Computed values

- ordered Pt$_{2}$Ge$_{0.5}$Si$_{0.5}$ in C2/m: DFT-PBE a-axis lattice constant 7.356 Å, cell parameter along the b axis 3.976 Å, unit cell dimension c 7.368 Å
- ordered Hf$_{0.5}$Zr$_{0.5}$C in R-3m, (11-20) facet, 9.9 Å film: DFT-PBE density of electronic states g(E) within roughly 0.2 eV on either side of the Fermi level 0.320 states/eV per atom
- Sc3Al, (111) film, about 10 Å thick, with Mg for the outermost Sc: DFT-PBE WF 4.04 eV
- hcp Y in P63/mmc, (10-11) surface, 13.6 Å film: DFT-PBEsol ⟨d$_{NN}$⟩ 3.405 Å, film thickness measured between the outermost atomic centers 11.05 Å, minimum nearest-neighbour distance 3.358 Å
- Hf$_{2}$ZrC$_{3}$ in P-3m1, (10-10) facet, 11.3 Å film: DFT-r2SCAN (remark: doubtful: it includes the strain energy of another functional's geometry) surface energy σ 4.21 J m⁻²
- Ga4In4AsP3Sb4 in P3m1: PET-OMat-S+D3(BJ) (machine-learned potential) isotropic shear modulus μ (Hill approximation) 26.97 GPa, modulus of elasticity (Hill average) 69.51 GPa, stiffness matrix element C11 93.73 GPa, stiffness matrix element C12 40.01 GPa, stiffness matrix element C13 27.10 GPa, stiffness matrix element C33 117.2 GPa
- Cs$_{3}$KPd$_{2}$Cl$_{8}$ in Fmmm: PET-OMAD-S (machine-learned potential) isotropic shear modulus μ (Hill approximation) 7.07 GPa, modulus of elasticity (Hill average) 17.66 GPa, highest zone-center phonon frequency of the computed cell 327.9 cm-1, ΔH$_{mix}$ relative to Cs$_{2}$PdCl$_{4}$ (P4/mmm) and K$_{2}$PdCl$_{4}$ (P4/mmm) 4.987 meV/atom, polycrystalline Poisson's ratio ν (Hill average) 0.248, polycrystalline longitudinal sound velocity 2.552 km s⁻¹
- GeSi$_{2}$C$_{2}$Sn in P3m1: PBE+D3(BJ) density of electronic states g(E) within roughly 0.2 eV on either side of the Fermi level 0.119 states/eV per atom
- HfNiSi$_{4}$ in R-3m: DFT-PBEsol volume per atom 15.3 Å^3/atom
- CoAu$_{3}$ in Pm-3m: DFT-PBE (remark: not the ground state; doubtful: it includes the strain energy of another functional's geometry) ΔE$_{mix}$ vs. Fm-3m Au and Fm-3m Co 249.4 meV/atom
- ordered PbS$_{0.5}$Se$_{0.5}$ in Pmmm, neutral selenium vacancy, under +0.75% of biaxial strain in the (100) plane ({110} on the underlying cubic axes), 32-atom cell: DFT-PBEsol mean outward relaxation of the nearest neighbours around the defect -0.098 Å, maximum displacement of a host atom from its unrelaxed position 0.109 Å
- Ba2SeSO6 in Pm, no. 6: DFT-r2SCAN calculated band gap 4.15 eV
- Mg$_{3}$Au in P6$_{3}$/mmc, (0001) facet, 4.3 Å film: DFT-PBE surface energy σ 0.82 J m⁻²
- M'-type YTaO$_{4}$, phosphorus incorporated on the oxygen sublattice (4-fold site), 12.5% P: DFT-PBEsol (remark: doubtful) total magnetization of the cell 0.200 Bohr magnetons, highest spin moment of any atom 0.054 Bohr magnetons
- ordered Ge$_{1.5}$Si$_{1.5}$N$_{4}$ in P-6, gallium incorporated on the silicon sublattice, 1 in 6: PBE+D3(BJ) (remark: doubtful: it includes the strain energy of another functional's geometry) substitution energy 3.68 eV
- Nb$_{2}$CN in Imm2, (100) facet, 7.5 Å film: DFT-PBE WF 3.98 eV
- ordered Zr$_{0.75}$Ti$_{0.25}$O$_{2}$ in I-42m: PET-OMAD-S (machine-learned potential) ΔH$_{mix}$ relative to ZrO$_{2}$ (P42/nmc) and TiO$_{2}$ (P42/nmc) -24.99 meV/atom
- TiMo$_{3}$CN$_{3}$ in P3m1, neutral molybdenum vacancy (site 2 of 3), 32-atom cell: DFT-r2SCAN density of electronic states g(E) within roughly 0.4 eV on either side of the Fermi level 0.425 states/eV per atom
- HfN in P6$_{3}$mc: DFT-PBEsol a-axis lattice constant 3.456 Å, unit cell dimension c 5.555 Å, density 11.12 g/cm^3, ⟨d$_{NN}$⟩ 2.099 Å, minimum nearest-neighbour distance 2.099 Å [experiment: HfN (cubic, Fm-3m): density 13.9 g/cm³]
- 4H-Cu in P63/mmc, (0001) surface, 6.2 Å film: RPBE (remark: doubtful) density of electronic states g(E) within roughly 0.2 eV on either side of the Fermi level 0.347 states/eV per atom
- orthorhombic PtSi in Pnma: DFT-PBEsol formation enthalpy -0.74 eV per atom [experiment: formation enthalpy -120 kJ/mol (298.15 K)]
- Si in C2/m, (001) facet, 4.7 Å film, hydrogen-capped: DFT-HSE06 calculated direct band gap 2.873 eV [experiment: bulk Si (phase not stated): smallest direct gap 3.4 eV (4.2 K, at Γ point)]
- PtNiGe$_{2}$ in P2$_{1}$/m, (010) facet, 5.4 Å film: DFT-PBE density of electronic states g(E) within roughly 0.2 eV on either side of the Fermi level 0.539 states/eV per atom
- NbWTe4 in P-6m2, neutral H in an interstitial position, supercell size: 24 atoms: rev-vdW-DF2 maximum displacement of a host atom from its unrelaxed position 0.110 Å